Calculated properties

Task: estimate the LDA result for Sb substituting for Te in BiTeCl (space group P63mc) (under +4.5% of biaxial strain in the (0001) plane (on the ordered crystal's own axes), 12.5% Sb) (remark: doubtful).
Answer: net spin moment of the cell 0.215 μB and largest spin moment on one atom 0.046 μB

Task: estimate the PBE result for a neutral Sr monovacancy (V_Sr) in cubic Laves phase Pd2Sr (24-atom supercell).
Answer: mean outward shift of the defect site's first shell of neighbours -0.066 Å and largest shift of a host atom 0.487 Å

Task: estimate the PBE result for SnCs2Cl2I4 (space group No. 139).
Answer: mean electron effective mass 0.33 electron masses

Experimentally, GaTe0.5Se0.5 (alloy, monoclinic, C2/m) has a band gap of 1.8 eV (nanostructure, photoluminescence).
Q: What does HSE06@PBE give for a two-dimensional crystal of ordered GaTe0.5Se0.5 (space group No. 160) (layer count 2)?
A: The calculated smallest direct gap is 1.632 eV.

Q: What does r²SCAN give for the (001) surface of MoSi2-type Hf2Cu (space group I4/mmm) (5.5 Å film) (remark: doubtful: it includes the strain energy of another functional's geometry)?
A: The surface energy is 2.69 J/m².

Task: estimate the rigid-ion Morse (force field) result for ordered Sn0.5Si0.5O2 (space group No. 65).
Answer: volume 10.1 Å³ per atom

In experiments on PbS0.5Se0.5 (alloy, Fm-3m), the band gap is 0.33 eV (300 K).
Q: What does PBE give for ordered PbS0.5Se0.5 (space group No. 129)?
A: The calculated widest gap near the Fermi level is 0.429 eV and the calculated gap between filled and empty levels is 0.429 eV.

Task: estimate the PBEsol result for Al2InP3 (space group No. 44).
Answer: volume 21.9 Å³ per atom